Calculated properties

Calculations on Si3As4 (space group I-42m) with DD-RSH-CAM with spin-orbit coupling yield a theoretical electronic band gap of 0.4 eV. With r2SCAN+rVV10, we obtain for Hg₄As₆O₁₁ (space group C2/c) a theoretical electronic band gap of 2.6 eV. Calculations on ReTeSe (space group F4̄3m) with HSE06 yield a theoretical electronic band gap of 0.6 eV. With HSE06, we obtain for Cs3VO4 (space group Pmmn) a theoretical electronic band gap of 5.3 eV. With r2SCAN, we obtain for ZrTi2 (space group P6/mmm) a theoretical electronic band gap of 0.0 eV. With HSE06, we obtain for TlDySe2 (space group R-3m) (remark: 4f levels left out) a theoretical electronic band gap of 1.7 eV. Calculations on LuBeCrO4 (space group Pnma) with HSE06 yield a theoretical electronic band gap of 4.3 eV. Calculations on Li₅Al₃B₂Te₁₀ (space group P1) with B3LYP yield a theoretical electronic band gap of 2.7 eV. Calculations on GaBF₄ (space group I4̄2m) with DD-r2SCANH with spin-orbit coupling yield a theoretical electronic band gap of 8.3 eV. Calculations on RbTaN₂ (space group Fd3̄m) with r2SCAN yield a theoretical electronic band gap of 2.3 eV. Measurements on RbTaN2 (Pbca) find a band gap of 2.5 eV (powder, diffuse reflectance). With HSE06, we obtain for InSbS (space group Pnma) a theoretical electronic band gap of 1.4 eV. Calculations on CaCeAs₂ (space group R3̄m) with r2SCAN yield a theoretical electronic band gap of 0.7 eV. Calculations on CsW₂(NO₂)F₁₄ (space group P1̄) with r2SCAN+rVV10 yield a theoretical electronic band gap of 4.0 eV. Calculations on MgSe2 (space group Pnnm) with HSE06 yield a theoretical electronic band gap of 2.0 eV. Calculations on CuBS (space group R3m) with DD-r2SCANH with spin-orbit coupling yield a theoretical electronic band gap of 0.7 eV. Calculations on InAl2F7 (space group Pmc21) with HSE06 yield a theoretical electronic band gap of 2.9 eV.